Computed values

With r²SCAN, we obtain for the ZrTi$_2$N$_3$ (010) surface in Immm (6.6 Å film) (remark: doubtful: it includes the strain energy of another functional's geometry) a specific surface energy of 1.48 J/m2. With PBE, we obtain for substitutional Ga on the Zn site (Ga$_\text{Zn}$) (9-fold site) in Zn$_5$In in R32 (1 in 20) (remark: doubtful) a substitution energy E$_{sub}$ of 0.18 eV. With PBE, we obtain for Ga$_2$Al$_5$As$_7$ in P1 a theoretical widest band gap in the vicinity of the Fermi level of 1.471 eV and a theoretical energy gap between occupied and unoccupied states of 1.471 eV. In the lab, SrF2 (Fm-3m) shows an ionisation energy of 10.96 eV (printed as work function, Fermi energy plus half the gap). With PBE0@PBE, we obtain for the orthorhombic SrF$_2$ (001) surface (14.8 Å film) a valence band maximum below the vacuum level of 9.39 eV. Measurements on ScN (Fm-3m) find a volume of 10.94 Å³/atom (diffraction). Calculations on B1 ScN with WC yield a V/N of 11.2 Å³ per atom. Calculations on Sr$_2$ZrTiO$_6$ in I4/m with PBEsol+U (remark: doubtful: it includes the strain energy of another functional's geometry) yield an alloy formation enthalpy from the I4/mcm parent compounds SrTiO$_3$ and SrZrO$_3$ of 3.036 meV/atom. With LAK, we obtain for substitutional Ga on the C site (Ga$_\text{C}$) in CaCN$_2$ in R$\bar{3}$m (1 in 8) a total magnetic moment per cell of 0.975 Bohr magnetons and a largest atomic spin magnetic moment of 0.243 Bohr magnetons. In experiments on the (10-10) surface of GaN (P63mc), the electron affinity is 4.06 eV ((10-10) face, scanning tunnelling spectroscopy in vacuum). Calculations on the wurtzite GaN (10$\bar{1}$0) surface in P6$_3$mc (11.2 Å film) with PBE+D3 yield an electron affinity χ of 4.03 eV.